Compound	Space group	Theory	Mean atomic volume [A^3/atom]	experimental value
orthorhombic AlIrLu	Pnma	DFT-PBE	18.6	-
PbSnF6	R-3	optB86b-vdW	13.6	-
monoclinic LaRuSi2	P21/m	DFT-r2SCAN	19.1	-
LiReO4	P63mc	DFT-PBE	25.8	LiReO4 (P-1): volume 14.47 Å³/atom (diffraction)
tetragonal manganese orthosilicate	P-42m	DFT-r2SCAN	13.0	Mn2SiO4 (Pnma): volume 11.62 Å³/atom (diffraction)
orthorhombic niobium dioxide	Immm	r2SCAN+D4	13.2	NbO2 (I41/a): volume 11.72 Å³/atom (diffraction)
orthorhombic KPt3Si	Cmcm	DFT-r2SCAN	25.1	-
cubic CsF6KZr	F-43m	DFT-r2SCAN	22.0	-
tetragonal zinc indium sulfide	I-42d	DFT-PBE	24.1	ZnIn2S4 (R3m): volume 22.90 Å³/atom (diffraction)
trigonal Co2GeO6Rb	P312	r2SCAN+rVV10	13.7	-
cubic AuBiCa	-	r2SCAN+rVV10	27.0	volume 26.80 Å³/atom (diffraction)
rutile platinum dioxide	P42/mnm	r2SCAN+rVV10	10.8	-
orthorhombic Np2Pt3Si4	Amm2	DFT-r2SCAN	18.1	-
tetragonal dibromine monoxide	I41/amd	r2SCAN+D4	24.0	-
Eu3Al2P4	C2/c	r2SCAN+rVV10	23.2	-
trigonal BaCa2Sb2	P-3m1	r2SCAN+rVV10	38.5	-